Experiment gives LaPd2Al3 (P6/mmm) a volume of 18.51 Å³/atom (diffraction). When LaPd2Al3 (P6/mmm) is calculated with DFT (r2SCAN), the volume is 18.6 Å³ per atom.
When Ca₂BiF (104̄) (P2₁/c, No. 14) is calculated with DFT (r2SCAN), the surface energy is 0.47 J/m².
We ran DD-RSH-CAM with spin-orbit coupling on Sr₃Al₂O₆ (R3̄m, No. 166) and found that its calculated excess of the least direct gap over the band gap by DD-RSH-CAM is 0.02 eV.
We ran DFT (r2SCAN) on Mo₃Si₄ (I4/mmm, No. 139) and found that its net magnetic moment is 0.00 μB per atom.
When CuZnW₂O₈ (P1, No. 1) is calculated with DFT (r2SCAN), the bulk modulus is 124 GPa.
We ran r²SCAN+U on MgV₄O₉ (P4/n, No. 85) and found that its net magnetic moment is 0.00 μB per atom.
We ran an independent-particle absorption spectrum (r²SCAN, shifted to HSE06's gap) on SrSnGeO₅ (C2/c, No. 15) and found that its calculated height of the onset of absorption above the band gap is 0.50 eV, its birefringence at 589 nm is 0.037 and its refractive index at 589 nm is 1.82.
We ran Boltzmann equation in r²SCAN, with Hg's mass set to 65.4 on MgHgZn2Se4 (I-42m) (temperature: 300, mass of: Hg, mass: 65.4) and found that its mean lattice thermal conductivity at 300 K by the Boltzmann equation in r2SCAN, with one element's mass changed is 4.21 W/(m K), its lattice thermal conductivity in its best direction at 300 K by the Boltzmann equation in r2SCAN, with one element's mass changed is 4.53 W/(m K), its lattice thermal conductivity in its worst direction at 300 K by the Boltzmann equation in r2SCAN, with one element's mass changed is 3.56 W/(m K), its ratio of the best direction's lattice thermal conductivity to the worst's at 300 K by the Boltzmann equation in r2SCAN, with one element's mass changed is 1.27, its mean lattice thermal conductivity with one isotope of each element at 300 K by the Boltzmann equation in r2SCAN, with one element's mass changed is 4.30 W/(m K) and its mean width of the phonons, as a share of their frequency, at 300 K by the Boltzmann equation in r2SCAN, with one element's mass changed is 1.60 %.
We ran DFT (r2SCAN) on Nd₂CoAl₄Ge₂ (I4/mmm, No. 139) and found that its ratio of the second-greatest to the greatest of the three principal plasma energies is 1, its share of sunlight that a flat surface absorbs is 51 %, its transmittance of daylight through a film 10 nm thick is 29 %, its plasmonic quality −ε1/ε2 at 532 nm is 0.00, its reflectance at 532 nm is 43 % and its contrast of the reflectance between polarisations at 532 nm is 5 points.
When Ni₂V₂O₇ (P2₁/c, No. 14) is calculated with r²SCAN+U, the shear modulus is 58 GPa and the Young's modulus is 150 GPa.
We ran DFT (r2SCAN) on Ba₄Ta₂O₉ (0001) (P6₃/m, No. 176) and found that its ionization potential is 3.50 eV.
We ran an NMR calculation (GIPAW in r²SCAN-L) on CoC₆N₆H₃ (P3̄1m, No. 162) and found that its span of ¹³C's shielding is 357.9 ppm.
When ZrNbO4F (P2221) (temperature: 300, carriers: electrons, doping: 19) is calculated with DFT (r2SCAN), the longitudinal modulus, as AMSET was given it is 243 GPa.
In the lab, HgSe (F-43m) shows a band gap of 0.0 eV (zero-gap material). When cinnabar-type HgSe (temperature: 600, carriers: electrons, doping: 19) is calculated with r²SCAN's bands with HSE06+D3's correction to the gap (with spin-orbit coupling), the calculated band gap with spin-orbit coupling is 1.24 eV.
When ZrCuSiAs-type LaZnAsO (temperature: 300, bands: hse06, carriers: electrons, doping: 19) is calculated with AMSET (r²SCAN's bands fitted to HSE06's, without spin-orbit coupling), the Seebeck coefficient with 10¹⁹ electrons per cm³ at 300 K by AMSET is -146 μV/K, the peak power factor with electrons at 300 K by AMSET is 6.4 μW/(cm K²), the peak power factor with electrons at 300 K by AMSET along the best axis is 8.7 μW/(cm K²), the ratio of the best axis's peak power factor with electrons at 300 K by AMSET to the worst axis's at that doping is 5.3 and the peak figure of merit with electrons at 300 K for an assumed lattice is 0.15.
When orthorhombic ZnSnN₂ (Pna2₁, No. 33) (temperature: 300, mass of: N, mass: 28.0) is calculated with Boltzmann equation in the hybrid HSE06, with N's mass set to 28, the share of the lattice thermal conductivity that is tunnelling between modes at 300 K by the Boltzmann equation in HSE06, with one element's mass changed is 0.76 %, the share of the heat-carrying phonons' scattering that is by four-phonon collisions at 300 K by the Boltzmann equation in HSE06, with one element's mass changed is 5.0 %, the free path beyond which half of the heat is carried at 300 K by the Boltzmann equation in HSE06, with one element's mass changed is 399.0 nm, the lattice thermal conductivity along a at 300 K by the Boltzmann equation in HSE06, with one element's mass changed is 37.68 W/(m K), the lattice thermal conductivity along b at 300 K by the Boltzmann equation in HSE06, with one element's mass changed is 36.04 W/(m K) and the lattice thermal conductivity along c at 300 K by the Boltzmann equation in HSE06, with one element's mass changed is 37.81 W/(m K).
We ran Boltzmann equation in r²SCAN+U on Cr₆O₁₁ (P1̄, No. 2) and found that its share of the lattice thermal conductivity that is tunnelling between modes at 300 K by the Boltzmann equation in r2SCAN+U is 3.00 % and its mean width of the phonons, as a share of their frequency, at 300 K by the Boltzmann equation in r2SCAN+U is 0.70 %.
When CaZn₅ (101̄0) (P6/mmm, No. 191) is calculated with DFT (r2SCAN), the surface energy is 1.04 J/m².
We ran r²SCAN+rVV10 on CrSeCl (Pmmn, No. 59) (remark: the magnetic order is undecided) and found that its largest atomic moment is 2.82 μB, its magnetisation is 0.54 T and its lead of parallel spins over the best other order is 0.0 meV per magnetic atom.
We ran strained cells' levels (r²SCAN, without spin-orbit coupling) on Bi2Te2Se (R-3m) and found that its holes' deformation potential is 5.7 eV.
When BaMnTeO₆ (P312, No. 149) (gap: own, wavelength: 193, period: 100, width: 30, height: 150) is calculated with Meep, on r²SCAN+U, the wire-grid extinction ratio at 193 nm is 9.6 dB and the wire-grid transmittance at 193 nm is 36 %.
When ordered Mg₀.₄Cd₀.₂Zn₀.₄Te (C2, No. 5) is calculated with DFT (r2SCAN), the bulk modulus is 42 GPa.
When HgTl₂In (Cmmm, No. 65) is calculated with DFT (r2SCAN), the calculated band gap is 0.00 eV.
When ScCrC2 (Pmmn) is calculated with DFT (r2SCAN), the ratio of the second-greatest to the greatest of the three principal plasma energies is 0.66, the share of sunlight that a flat surface absorbs is 51 %, the transmittance of daylight through a film 10 nm thick is 35 %, the plasmonic quality −ε1/ε2 at 633 nm is 0.00, the reflectance at 633 nm is 47 % and the contrast of the reflectance between polarisations at 633 nm is 11 points.
When NaCl-type PmN is calculated with DFT (r2SCAN), the formation energy is -1.67 eV per atom.
When CaGe4O9 (C2) is calculated with DFT (r2SCAN), the electronic permittivity is 3.29, the lowest optical vibration at Γ is 102 cm⁻¹ and the highest vibration at Γ, with the longitudinal shift is 924 cm⁻¹.
We ran DFT (r2SCAN) on Co2Ge3O8 (Pmn21) and found that its net magnetic moment is 0.00 μB per atom.
When BaDyCuTe₃ (Cmcm, No. 63) is calculated with DFT (r2SCAN), the volume is 31.4 Å³ per atom.
We ran DFT (r2SCAN) on BaMg₂Ga₂N₄ (Cm, No. 8) and found that its lattice thermal conductivity in its best direction at 300 K by the Boltzmann equation in r2SCAN is 11.11 W/(m K).
We ran linear response in r²SCAN on YPdGa₂ (Cmcm, No. 63) and found that its electron-phonon coupling λ in r2SCAN is 0.37.
When CaSc₂O₄ (Pnma, No. 62) is calculated with an optimally tuned hybrid (PBE-based), the calculated excess of the least direct gap over the band gap, by the optimally tuned hybrid is 0.00 eV, the tuned share of exact exchange at short range is 27.3 % and the spread of the Wannier function that it's tuned on is 1.10 Å².
When LaMg₈Al₄ (I4/mmm, No. 139) is calculated with DFT (r2SCAN), the shear modulus is 36 GPa and the Young's modulus is 88 GPa.